Simulation summary

AgCu$_2$Sn (#25)
functional: PBEsol
d$_{max}$ from Ag to its first coordination shell: 3.025 Å

CaCNAs (#160)
functional: MACE-MPA-0 (machine-learned potential)
remark: without LO-TO splitting
maximum zone-center phonon frequency (no LO-TO splitting): 1820 cm-1

NaLiBa$_2$P$_2$ (#189)
functional: PET-OMat-S (machine-learned potential)
Hill-averaged shear modulus G$_H$: 12.17 GPa
E$_{VRH}$: 32.62 GPa
elastic stiffness coefficient c$_{11}$: 41.51 GPa
elastic stiffness coefficient c$_{12}$: 33.27 GPa
elastic stiffness coefficient c$_{13}$: 21.89 GPa
elastic stiffness coefficient c$_{33}$: 70.47 GPa

WMoSe4 (Pmmn), +1% biaxial strain in the (010) plane
functional: GFN1-xTB (tight binding)
remark: doubtful
effective mass of electrons: 0.96 mₑ

K$_2$SeO (#186)
functional: LDA
volume: 22.7 Å3/atom

Nb$_3$VO$_8$ (#10), -1.5% (001) biaxial strain
functional: PBE
volume: 11.5 Å3/atom

Li$_2$CdPb (#225)
functional: PBEsol
remark: doubtful
avg. Fermi velocity v$_F$: 10.60 10⁵ m/s

GaI3O9 (P63)
functional: CHGNet 0.3.0 (machine-learned potential)
volume: 14.9 Å3/atom
measured: volume = 14.56 Å³/atom (290 K, diffraction)

Ga$_3$AlP$_3$Sb (#25)
functional: r2SCAN
calculated direct gap E$_g$,dir: 1.090 eV

PbCdSe$_2$ (#166)
functional: PET-MAD-S 1.6 (machine-learned potential)
Hill-averaged shear modulus G$_H$: 23.74 GPa
E$_{VRH}$: 62.59 GPa
elastic stiffness coefficient c$_{11}$: 86.52 GPa
elastic stiffness coefficient c$_{12}$: 44.21 GPa
elastic stiffness coefficient c$_{13}$: 42.58 GPa
elastic stiffness coefficient c$_{33}$: 85.71 GPa

AlBNSb (#187)
functional: PET-MAD-S 1.6+D3(BJ) (machine-learned potential)
minimum optical phonon frequency ω$_{min}$ at the Γ point (imaginary modes negative): -143.2 cm-1

AlBa$_2$NbO$_6$ (#123)
functional: r2SCAN
remark: doubtful
hole effective mass m$_h$* harmonically averaged over directions: 1.445 mₑ

ScAl$_3$N$_4$ (#25), in the unit cell of GaAl$_3$N$_4$
functional: PBE
mean distance to the closest neighbouring atom: 1.895 Å
mean distance between the scandium site and the 4 closest atoms: 2.042 Å

BaMnNiF$_7$ (#5)
functional: PBE+U
maximum local spin moment: 3.820 μ_B

PbZnS2 (P3m1)
functional: PBEsol
effective mass of electrons: 0.41 mₑ

WSeTe (#187), ε$_{biax}$ = +3% in the (0001) plane, all other strains zero
functional: r2SCAN+rVV10
calculated band gap E$_g$: 0.00 eV